Calculated properties

## Ta₂Cu₂Si₂AsP (P4mm)
LAK results
atomic volume: 14.9 A^3/atom

## Bi₂OS₂ (P4/nmm), (110) biaxial strain, ε = +3%
HSE06+D3 results
atomic volume: 22.6 A^3/atom

## Mg₂SiGeO₆ (C2/m)
DFT (PBEsol) results
atomic volume: 8.7 A^3/atom

## ScPt₅S (P4/mmm)
HSE06 hybrid DFT results
atomic volume: 15.7 A^3/atom

## MgBeZn₂Te₄ (P3m1)
SevenNet-0 (machine-learned potential) results
atomic volume: 29.0 A^3/atom

## rutile CrO₂ (P4₂/mnm)
PBEsol+U results
remark: not the ground state
atomic volume: 9.7 A^3/atom
measured: volume = 9.50 Å³/atom (diffraction)

## MgHgSe2 (Pmn21)
DFT-LDA results
atomic volume: 24.4 A^3/atom

## Ti6Sc2O (P-3m1)
HSE06 hybrid DFT results
atomic volume: 16.9 A^3/atom

## CaLaAuZn (F-43m)
HSE06 hybrid DFT results
atomic volume: 25.7 A^3/atom

## HfTiSn₂C₄ (P3m1), (112̄0) biaxial strain, ε = -3%
DFT (PBEsol) results
atomic volume: 14.6 A^3/atom

## TiMoPtCu (Pmmm)
r2SCAN+rVV10 results
atomic volume: 14.3 A^3/atom

## Sr₂PtP (Amm2)
BEEF-vdW results
atomic volume: 27.1 A^3/atom

## CsRbThSnS4 (P2/m)
mBEEF results
atomic volume: 31.1 A^3/atom

## RbClF6 (R-3m)
PET-MAD-S 1.6 (machine-learned potential) results
atomic volume: 15.5 A^3/atom

## scheelite LaNbO₄, (001) biaxial strain, ε = +1.6%
optB86b-vdW results
atomic volume: 14.3 A^3/atom
measured: unstrained LaNbO4 (C2/c): volume = 13.85 Å³/atom (diffraction)

## NbRh₂Hg (I4/mmm)
r2SCAN+SOC results
atomic volume: 15.9 A^3/atom